{"formula": "AlB3N4", "sg": "Amm2, no. 38", "case": "at 0.5 GPa", "xc": "LDA", "remark": "doubtful", "hole effective mass m_h* harmonically averaged over directions [m_e]": 1.319}
{"formula": "Cs2Pt3S2Se2", "sg": "Fmm2", "xc": "WC", "calculated E_gap [eV]": 1.35}
{"formula": "cubic perovskite RbZnF3", "sg": "Pm-3m, no. 221", "case": "-1% biaxial strain in the (110) plane", "xc": "PBEsol", "strain energy [meV per atom]": 1.489}
{"formula": "WHf2ReS5Se3", "sg": "Pm, no. 6", "xc": "MACE-MPA-0 (machine-learned potential)", "remark": "doubtful: it includes the strain energy of another functional's geometry", "ΔH_f [eV per atom]": -0.88}
{"formula": "LaYTa2O8", "sg": "P2, no. 3", "xc": "SevenNet-l3i5+D3(BJ) (machine-learned potential)", "ΔH_f [eV per atom]": -3.29}
{"formula": "SnGeTe2", "sg": "Pmn21, no. 31", "case": "-1.5% biaxial strain in the (010) plane", "xc": "rVV10", "d_max from Te to its first coordination shell [Å]": 3.034, "relative change in the (010) interplanar spacing [%]": 0.591}
{"formula": "TiO2", "sg": "Pnma", "case": "+2.25% shear strain between [100] and [010]", "xc": "PBEsol+U", "remark": "doubtful: the result may have an error that comes from the set-up or the analysis", "electron effective mass [m_e]": 2.68, "expt.": "unstrained TiO2 (anatase, I41/amd): electron mass = 1 m_e (smallest effective mass, slightly oxygen-deficient)"}
{"formula": "CoPdNi", "sg": "P3m1, no. 156", "case": "-1.5% biaxial strain in the (11-20) plane", "xc": "EAM (force field)", "volume [Å3/atom]": 12.4}
{"formula": "Ni2SiO4", "sg": "Fd-3m", "case": "-2.4% biaxial strain in the (111) plane", "xc": "AM05", "magnetic moment [μB per atom]": 0.57}
{"formula": "LiPtCd2", "sg": "Fm-3m", "xc": "optB86b-vdW", "lowest ω_opt(Γ) (< 0 if imaginary) [cm-1]": 124.0}
{"formula": "SnPtTe4", "sg": "P2/m, no. 10", "case": "+2.4% uniaxial strain along [010], other dimensions held", "xc": "LAK", "DOS within ~0.2 eV of E_F [states/eV per atom]": 0.319}
{"formula": "Nd2SbO2", "sg": "I4/mmm, no. 139", "case": "+1% biaxial strain in the (110) plane", "xc": "PBE", "c-axis lattice parameter [Å]": 13.85, "expt.": "unstrained Nd2SbO2 (I4/mmm): c = 13.555 Å (single crystal, 293 K, single-crystal X-ray diffraction)"}
{"formula": "Rb2KCrO3", "sg": "P21/c", "xc": "r2SCAN", "magnetic moment [μB per atom]": 0.00}
{"formula": "rock-salt VN", "xc": "PBEsol", "volume [Å3/atom]": 8.5, "expt.": "volume = 8.79 Å³/atom (diffraction)"}
{"formula": "BaCd2P2", "sg": "P-3m1, no. 164", "xc": "GW (G0W0 from PBE)", "calculated minimum direct energy gap [eV]": 1.135, "expt.": "band gap = 1.51 eV (extrapolated with Varshni's formula, for 0 K, by photoluminescence)"}
{"formula": "NbTi3O8", "sg": "Cm, no. 8", "xc": "PBEsol", "volume [Å3/atom]": 12.2}
{"formula": "delta2-MoN", "case": "+3% uniaxial strain along [1-100]", "xc": "WC", "calculated E_gap [eV]": 0.00, "expt.": "unstrained MoN (phase not stated): band gap = 0 eV (a metal, no gap)"}
{"formula": "Co3Cu2", "sg": "P3m1, no. 156", "case": "+2% biaxial strain in the (0001) plane, other dimensions held", "xc": "PBE", "magnetic moment [μB per atom]": 0.97}
{"formula": "Mg2CdZnTe4", "sg": "Cm, no. 8", "xc": "MACE-MPA-0 (machine-learned potential)", "ΔH_f [eV per atom]": -0.69}
{"formula": "γ-InSe", "sg": "R3m", "case": "+1.6% uniaxial strain along [11-20]", "xc": "optB86b-vdW", "remark": "doubtful: it includes the strain energy of another functional's geometry", "strain energy [meV per atom]": 0.755}
{"formula": "wurtzite GeC", "sg": "P63mc, no. 186", "case": "started as wurtzite", "xc": "HSE06", "calculated E_gap [eV]": 3.27}
{"formula": "YRu2P2", "sg": "I4/mmm, no. 139", "case": "+2% uniaxial strain along [001]", "xc": "r2SCAN", "a [Å]": 4.017, "c-axis lattice parameter [Å]": 9.762, "crystal density [g/cc]": 7.441, "average nearest-neighbor distance [Å]": 2.490, "min. Ru–1NN distance [Å]": 2.336, "d_max from Ru to its first coordination shell [Å]": 2.336}
{"formula": "Nb2WVO8", "sg": "C2/m, no. 12", "case": "+1.6% biaxial strain in the (100) plane", "xc": "MACE-MPA-0 (machine-learned potential)", "remark": "not the ground state; doubtful: it relaxed to a cell whose proportions differ from the given one's by over 8%", "volume [Å3/atom]": 12.2}
{"formula": "Y2ScInN4", "sg": "R3m", "case": "+2.25% shear strain between [1-100] and [0001]", "xc": "PBEsol", "remark": "doubtful", "electron effective mass [m_e]": 0.37}